Simulation summary

half-Heusler MnIrSb (space group F-43m) by r2SCAN meta-GGA => calculated density 10.71 g cm⁻³, E_compound − E_competing phases 32 meV atom⁻¹, cohesive energy of the solid 4.67 eV per atom, total density of states (TDOS) at EF 0.52 per eV per atom
BaMgSn2 intermetallic (space group Pnma), (011) surface by r2SCAN meta-GGA => work function 3.10 eV
MgZn2-type ScRu2 by r²SCAN+rVV10 => formation energy -0.39 eV per atom
Cd2ZnSe3 (space group Imm2) by r²SCAN+rVV10 => ECS flatness 1.008
CdBe4Te5 (space group I-4m2), (100) surface by r2SCAN meta-GGA => surface formation energy 0.37 J/m²
Ba2CuO3 (space group Immm) by r²SCAN+rVV10 => formation energy -2.25 eV per atom
V2Ru3Be intermetallic (space group P-3m1), (01-14) surface by r2SCAN meta-GGA => work function 4.30 eV
ordered In0.75Al0.25N (space group Cm) by r2SCAN meta-GGA => B0 154 GPa
Cd2ZnTe2Se (space group Cmc21), (100) surface by r²SCAN+rVV10 => surface formation energy 0.37 J/m²
YAl3N4 (space group Cm), interstitial Cu by r2SCAN meta-GGA => partial atomic volume of a single added Cu atom 21.4 Å3, change in total magnetization of the cell upon insertion of one Cu atom 1 μB
Li6MgCl8 Suzuki phase by HSE06 hybrid DFT => calculated band gap 7.58 eV
Ta3GeN(130) (space group Cmcm) by r2SCAN meta-GGA => surface formation energy 1.31 J/m²
Rb2Na16Ba (space group R3m) by r²SCAN+rVV10 => V/N 44.9 Å³/atom
beta-NiZn (space group Pm-3m) by r2SCAN meta-GGA => magnetic moment per atom 0.10 Bohr magnetons per atom
mercury iron oxide HgFe2O4 (space group Fd-3m) by r²SCAN+U+rVV10 => B0 170 GPa
zirconium niobium carbide ZrNb3C4 (space group Cmmm) by r2SCAN meta-GGA => shear modulus 206 GPa, Young's modulus (Y) 500 GPa
TiNiSi-type NbOsSi(110) by r2SCAN meta-GGA => work function 4.37 eV
HfNiRh2 (space group P4/mmm), (100) surface by r2SCAN meta-GGA => surface formation energy 2.44 J/m²
CaCr2O4 (space group Pnma) by r2SCAN meta-GGA => formation energy -2.73 eV per atom [experiment: formation enthalpy -1830 kJ/mol (298 K, thermochemical tables)]
ordered BaMg0.125Zn0.875AsF (space group I-4m2) by r²SCANh => formation energy -2.18 eV per atom
rubidium arsenide Rb2As3 (space group Fmmm) by r²SCAN+rVV10 => magnetic moment per atom 0.00 Bohr magnetons per atom
FePt5 intermetallic (space group Cmmm), (010) surface by r2SCAN meta-GGA => work function 5.36 eV
La3Zn11 intermetallic (space group Immm) by rev-vdW-DF2 => magnetic moment per atom 0.00 Bohr magnetons per atom
PbGeTeO6 (space group P312) by r²SCAN+rVV10 => V/N 13.6 Å³/atom
titanium nitride Ti8N5 (space group C2/m) by r2SCAN meta-GGA => V/N 11.6 Å³/atom
V3Cu2 (space group I4/mmm) by r2SCAN meta-GGA => shear modulus 69 GPa, Young's modulus (Y) 180 GPa
calcium magnesium oxide CaMg5O6 (space group C2/m) by r2SCAN meta-GGA => formation energy -2.97 eV per atom
palladium mercury boride Pd6Hg2B (space group Fm-3m) by r2SCAN meta-GGA => formation energy -0.30 eV per atom
lithium lead sulfide Li2Pb2S3 (space group R-3m) by r²SCAN+rVV10 => formation energy -1.01 eV per atom
zinc aluminum sulfide Zn2Al2S5 (space group P2_1), put: acceptor, on: cation, density: 19, kelvin: 700, level: hse06-edges, depth: 2.2 by py-sc-fermi, on r²SCAN's energies with HSE06's band edges (remark: or more, with a chosen level of 2.2 eV) => Fermi energy EF above the valence band maximum at 700 K 1.83 eV
barium hafnium nitride BaHf4N6 (space group Cmcm) by HSE06 hybrid DFT => calculated minimum direct band gap 1.25 eV, bandgap calculated with spin–orbit coupling (SOC) 1.24 eV
Mg16OTe8S7 (space group I-4) by HSEsol => magnetic moment per atom 0.00 Bohr magnetons per atom